Simulation summary

PET-MAD-S 1.6 (machine-learned potential) run on trigonal AsIn3NSb (P3m1) finished: cell volume per atom = 25.5 Å^3/atom
PBE+D3(BJ) run on CdAsTe3 (C2/m) (remark: doubtful) finished: density of states N(E) averaged over approximately EF ± 0.2 eV = 0.174 states/eV per atom
PBE run on PtPdSi2 (Pmn21) finished: formation energy per atom = -0.58 eV/atom
MACE-MPA-0 (machine-learned potential) run on orthorhombic Ag3Co3Sn2 (Pmm2) finished: lowest ω_opt(Γ) (< 0 if imaginary) = 54.06 cm^-1
PBEsol run on tetragonal O4TiV (P-421m), +1% biaxial strain in the (001) plane finished: unit-cell parameter a = 4.607 Å, lattice parameter c = 5.732 Å, theoretical density = 4.445 g/cc, mean nearest-neighbour distance = 1.898 Å, minimum first-shell distance around O = 1.874 Å, first-shell O bond distance (max.) = 1.985 Å
PBE run on orthorhombic CoFe2Ni5 (Pmmm), -2.4% biaxial strain in the (100) plane finished: calculated bandgap energy = 0.00 eV
LDA run on hexagonal scandium(III) nitride (P63/mmc), started as NiAs type finished: calculated bandgap energy = 0.00 eV; vs lab value: ScN (Fm-3m): band gap 0.9 eV
GFN1-xTB (tight binding) run on diamond-cubic germanium (Fd-3m) finished: S-wave velocity of the polycrystalline material = 2.584 km s⁻¹, Debye temperature from elastic constants = 296.1 K; vs lab value: transverse speed of sound 3.207 km/s (cubic, 0 K), Debye temperature 360 K (diamond, mean value)
PBEsol run on hexagonal titanium monosulphide (P-6m2), +2% uniaxial strain along [0001] (remark: without LO-TO splitting) finished: highest phonon wavenumber at q = 0 (without LO–TO splitting) = 378 cm^-1
LDA run on tetragonal BaCaHfO6Ti (I-4), at 7.5 GPa finished: change in cell volume = -3.707 %
LDA run on cubic Cr3Pb (Pm-3n) (remark: doubtful) finished: cell volume per atom = 13.3 Å^3/atom
LDA run on La2AlRuSe6 (P4/mmm) (remark: doubtful) finished: maximum spin magnetic moment on a single atom = 0.869 μ_B
PET-OMat-S+D3(BJ) (machine-learned potential) run on tetragonal Ga2S2Te (I41md), +2.4% biaxial strain in the (001) plane finished: strain energy Es = 5.313 meV atom⁻¹, mean biaxial stress (tension positive) = 1.342 GPa
HSE06@PBE run on hexagonal gallium mononitride (P63/mmc), started as P63/mmc finished: calculated minimum direct band gap = 2.189 eV; vs lab value: GaN (wurtzite, P63mc): band gap 3.4 eV (at Γ)
PBEsol run on CuPt-ordered InGaAs2 (R3m), +1.5% uniaxial strain along [0001], other dimensions held finished: mean nearest-neighbour distance = 2.522 Å, minimum first-shell distance around In = 2.598 Å, first-shell In bond distance (max.) = 2.656 Å
PBEsol run on orthorhombic GeNi4Si (Pmc21), -2.4% biaxial strain in the (100) plane, other dimensions held finished: mean nearest-neighbour distance = 2.290 Å, minimum first-shell distance around Si = 2.242 Å, first-shell Si bond distance (max.) = 2.618 Å
optB88-vdW run on tetragonal mercury monobromide (I4/mmm), -0.8% uniaxial strain along [100] (remark: doubtful) finished: reciprocal of the direction-averaged inverse hole effective mass = 0.677 mₑ
PBE+D3(BJ) run on W2MoReS8 (P-6m2) finished: formation energy per atom = -0.83 eV/atom
SevenNet-l3i5+D3(BJ) (machine-learned potential) run on orthorhombic tantalum(V) oxide (Pbam) finished: cell volume per atom = 17.0 Å^3/atom; vs lab value: Ta2O5 (Pmmm): volume 12.73 Å³/atom (diffraction)
PBE run on monoclinic AlGaN6Sc4 (C2) finished: reciprocal of the direction-averaged inverse hole effective mass = 0.473 mₑ, Hill-averaged shear modulus GH = 127.4 GPa, E_Hill = 316.2 GPa
PBEsol run on cubic Ca3In (Fm-3m), +1% biaxial strain in the (001) plane finished: density of states N(E) averaged over approximately EF ± 0.2 eV = 0.703 states/eV per atom, avg. Fermi velocity vF = 4.000 10⁵ m/s, strain energy Es = 0.503 meV atom⁻¹, mean biaxial stress (tension positive) = 0.288 GPa
PBE run on MnFeCo3Ni3 (P-4m2) finished: density of states N(E) averaged over approximately EF ± 0.2 eV = 1.091 states/eV per atom, spin polarisation near the Fermi level = -24.56 %, maximum spin magnetic moment on a single atom = 2.896 μ_B
r2SCAN run on Cd4HgSe5 (P3m1), +1.2% biaxial strain in the (0001) plane finished: cell volume per atom = 29.5 Å^3/atom
PBE run on tetragonal CdO2Zn (P4/mmm) finished: theoretical density = 7.169 g/cc, mean nearest-neighbour distance = 2.293 Å, unit-cell parameter a = 3.255 Å, lattice parameter c = 4.586 Å, average distance from the Zn site to its 6 nearest neighbors = 2.299 Å
r2SCAN run on tetragonal BiLiNb2O6 (P4/mmm) finished: formation energy per atom = -2.17 eV/atom
MACE-MPA-0 (machine-learned potential) run on monoclinic Ge3N8Si3 (Pm), +1% uniaxial strain along [001] finished: strain energy Es = 0.884 meV atom⁻¹, tension-positive uniaxial stress = 2.443 GPa
r2SCAN run on rhombohedral CdSSe3Zn3 (R3m), -1% uniaxial strain along [1-100] finished: calculated minimum direct band gap = 1.655 eV
SevenNet-l3i5 (machine-learned potential) run on RbKNb2O6 (P4/mmm), -1.6% uniaxial strain along [001] finished: cell volume per atom = 13.4 Å^3/atom
PBE run on orthorhombic Hf2O16Si4SnZr (Immm), -3.6% biaxial strain in the (001) plane finished: first-shell Hf bond distance (max.) = 2.047 Å, strain along the (001) plane normal = 2.826 %
LDA run on AgO (P42/mmc), +1.5% biaxial strain in the (001) plane finished: cell volume per atom = 14.0 Å^3/atom; vs lab value: unstrained AgO (C2/c): volume 13.33 Å³/atom (diffraction)
rev-vdW-DF2 run on trigonal Al2CdO6Sn (P-3m1), -0.75% biaxial strain in the (0001) plane (remark: without LO-TO splitting) finished: highest phonon wavenumber at q = 0 (without LO–TO splitting) = 858 cm^-1
SevenNet-l3i5 (machine-learned potential) run on rhombohedral Ni2OSe (R-3m) finished: lowest ω_opt(Γ) (< 0 if imaginary) = -171.7 cm^-1